DFT results

RPBE predicts that intermetallic SrAl2Ga2 (P-3m1, no. 164) has a formation energy of -0.21 eV atom⁻¹. revPBE predicts that L12 Ni3Au has a formation energy of 0.08 eV atom⁻¹. SevenNet-0 (machine-learned potential) gives ScGaO3 (R-3) a formation energy of -2.69 eV atom⁻¹. PBEsol predicts that ordered Si0.5Ge0.5 (P6_3/mmc, no. 194) has a formation energy of 0.28 eV atom⁻¹. SevenNet-l3i5 (machine-learned potential) predicts that ordered LiTa0.5Nb0.5O3 (R3, no. 146) has a formation energy of -2.59 eV atom⁻¹. SCAN predicts that the rubidium sodium selenide Rb5NaSe3 (P-62m, no. 189) (remark: doubtful: it includes the strain energy of another functional's geometry) has a formation energy of -1.09 eV atom⁻¹. PBEsol gives B2AlP3 (P3m1) a formation energy of -0.24 eV atom⁻¹. When CuTi (P4/nmm) is measured, the formation enthalpy is -22.2 kJ/mol (powder, calorimetry). PBEsol predicts that intermetallic CuTi (Cmcm, no. 63) has a formation energy of -0.04 eV atom⁻¹. PET-OMat-S (machine-learned potential) gives RuPdNi2Si2Ge2 (Pm, no. 6) a formation energy of -0.39 eV atom⁻¹. PBEsol predicts that Mn2Ni4InGa (R-3m) has a formation energy of -0.18 eV atom⁻¹. PET-OMat-S (machine-learned potential) gives intermetallic AgCuSnBi (P3m1, no. 156) a formation energy of 0.06 eV atom⁻¹. LDA gives ordered PbZnTe0.5Se1.5 (Fmm2, no. 42) a formation energy of -0.33 eV atom⁻¹.